Calculated properties

vaesite (nickel disulphide) (using the r²SCAN-relaxed structure) was studied in G₀W₀@r²SCAN+U, where its calculated minimum vertical gap between the valence and conduction bands equals 2.47 eV.
Within LAK, LiGdF₄ (lithium gadolinium tetrafluoride) (space group I4₁/a, #88) is found to have a Gd spin magnetic moment m_s of 6.92 Bohr magnetons.
Within vdW-DF-cx, half-Heusler lithium zinc phosphide is found to have an average volume per atom of 15 Å3/atom. As measured, LiZnP (F-43m) has a volume of 16.08 Å³/atom (diffraction).
Heusler Mn₂VAl (space group Fm3̄m, #225) was studied in LDA, where its average volume per atom equals 11 Å3/atom.
Within r²SCAN with its own U and V, GdFe₃(BO₃)₄ (gadolinium ferroborate) (space group R32, #155) (cell and ions relaxed in r2SCAN+U) is found to have a calculated band-gap energy of 3.9 eV.
BiCuOSe (space group P4/nmm) was studied in SCAN, where its shear modulus (isotropic average) equals 32.7 GPa, its E_iso equals 86.7 GPa, its Poisson coefficient ν in the isotropic approximation equals 0.328, its C11 equals 150 GPa, its C12 equals 64.2 GPa and its C13 equals 60.7 GPa. When BiCuOSe (P4/nmm) is measured, the Young's modulus is 76.5 GPa (tetragonal, ZrSiCuAs type) and the Poisson's ratio is 0.25.
CsTa₃O₆(SeO₃)₂ (space group P3̄m1, #164) was studied in B3LYP, where its calculated minimum vertical gap between the valence and conduction bands equals 4.44 eV.
Ba₃Ho₂P₄S₁₆ (space group Pbcn, #60) was studied in vdW-DF-cx, where its formation enthalpy equals -1.2 eV atom⁻¹.
Within r²SCANh, 1T-platinum disulphide is found to have an average volume per atom of 21 Å3/atom. In experiments on it, the volume is 18.26 Å³/atom (diffraction).
sylvanite AgAuTe₄ was studied in r²SCAN+D3, where its formation enthalpy equals -0.1 eV atom⁻¹.
TmAu₃ (space group Pmmn, #59) was studied in optB88-vdW, where its unit-cell parameter a equals 5.005 Å, its lattice parameter b equals 6.129 Å and its lattice constant c equals 5.113 Å. In experiments on it, a = 5.068, b = 6.03, c = 4.93 Å (diffraction, on the paper's own axes).
Within PBE, cubic potassium trifluoromanganate is found to have a shear modulus (isotropic average) of 25.9 GPa, an E_iso of 67.8 GPa, a Poisson coefficient ν in the isotropic approximation of 0.309, a C11 of 99.9 GPa, a C12 of 38.7 GPa and a C13 of 38.7 GPa. In the lab, KMnF3 (Pm-3m) shows a shear modulus of 30.96 GPa (cubic perovskite, 298 K, Hill average of single-crystal elastic constants, ultrasonic pulse), a Poisson's ratio of 0.294 (perovskite, single crystal, 298 K, Hill average of single-crystal constants, ultrasonic pulse), a C11 of 114.6 GPa (cubic, single crystal, Brillouin scattering) and a C12 of 40.5 GPa (cubic, single crystal, Brillouin scattering).
Within PBEsol, CeTe₃ (cerium tritelluride) (space group Cmcm, #63) is found to have a Ce spin magnetic moment m_s of 0.61 Bohr magnetons.
Within revTPSS, HgF₂ (mercury difluoride) (space group Fm3̄m, #225) is found to have a formation enthalpy of -1.4 eV atom⁻¹. As measured, HgF2 (Fm-3m) has a formation enthalpy of -422.58 kJ/mol, or -1.4599 eV/atom (298 K).
CdI2-type titanium(II) chloride (space group P3̄m1, #164) was studied in BEEF-vdW, with its ensemble's spread (remark: it relaxed far from the starting structure), where its formation enthalpy equals -1.6 eV atom⁻¹. Experimentally, TiCl2 (P-3m1) has a formation enthalpy of -1.775 eV/atom (298 K).
dolomite CaMg(CO3)2 (space group R-3) was studied in rev-vdW-DF2, where its C33 equals 111 GPa, its C44 equals 41.5 GPa and its C66 equals 67.7 GPa. Experiment gives it a C33 of 113 GPa (dolomite, 298 K) and a C44 of 39.8 GPa (dolomite, 298 K).
GdPt (space group Pnma) was studied in RPBE, where its unit-cell parameter a equals 7.269 Å, its lattice parameter b equals 4.563 Å and its lattice constant c equals 5.697 Å. Experimentally, GdPt (Pnma) has a = 7.164, b = 4.458, c = 5.574 Å (diffraction, on the paper's own axes).
Within r²SCAN with independent particles and r²SCAN's gap, at 589 nm, BeTe (beryllium telluride) (space group F4̄3m, #216) (using the r²SCAN-relaxed structure) is found to have a refraction index of 2.84 and a refractive index anisotropy (Δn) of 0.000. In the lab, BeTe (F-43m) shows a refractive index of 2.65 (at 589 nm).
2H-MoSe2 (space group P63/mmc) was studied in vdW-DF2, where its incompressibility equals 38 GPa. Experiment gives it a bulk modulus of 45.7 GPa.
Within PBEsol+U, BaDy2CuO5 (space group Pnma) (on the r2SCAN+D3 structure) (remark: on the structure from r²SCAN+D3, of the electrons alone, at long wavelengths) is found to have a refraction index of 2.29 and a refractive index anisotropy (Δn) of 0.168.
Within PBE+D3, zinc-blende ZnS is found to have a unit-cell parameter a of 5.376 Å. As measured, it has a = 5.43 Å (zinc blende).
Within revPBE, pyrite-type nickel diselenide (space group Pa3̄, #205) is found to have a magnetic moment of 0.0 Bohr magnetons per atom.
Within r²SCAN+U, Co3Al2Si3O12 (space group Ia-3d) is found to have an average volume per atom of 9 Å3/atom. When it is measured, the volume is 9.40 Å³/atom (diffraction).
Within MS2, wurtzite cadmium(II) selenide (space group P6₃mc, #186) is found to have an incompressibility of 51 GPa. Experimentally, it has a bulk modulus of 53 GPa.